DFT results

Calculations on tetragonal Y2MoO6 (I-42m) (at the lattice parameters of Lu2MoO6) with TM yield a calculated smallest direct gap of 3.788 eV.
With HISS, we obtain for trigonal Sc3Al2GaN6 (P3m1) a calculated smallest direct gap of 4.802 eV and a hole mass (harmonic mean over directions) of 0.724 m_e.
Calculations on Ag3PS4 (Pmn21) (+1.5% biaxial strain in the (001) plane, other dimensions held) with DFT-LDA yield a calculated smallest direct gap of 1.190 eV. As measured, unstrained Ag3PS4 (Pmn21) has an optical gap of 2.43 eV (at room temperature, by diffuse reflectance).
With DFT-LDA, we obtain for trigonal ZnSiN2 (P3m1) a calculated smallest direct gap of 0.887 eV.
Calculations on Cd3SnSe4 (I-42m) (+2% uniaxial strain along [100], other dimensions held) with DFT-LDA yield a calculated smallest direct gap of 1.604 eV.
With HSE, we obtain for monoclinic LaAuTe2 (C2/m) a calculated smallest direct gap of 1.522 eV.
Calculations on trigonal Sc2GaN3 (P-3m1) (biaxial ε_∥ = +1%, (0001) plane) with HSE yield a calculated smallest direct gap of 3.238 eV.
With LC-ωPBE+SOC, we obtain for trigonal CsSrInCl6 (P312) a calculated smallest direct gap of 10.80 eV.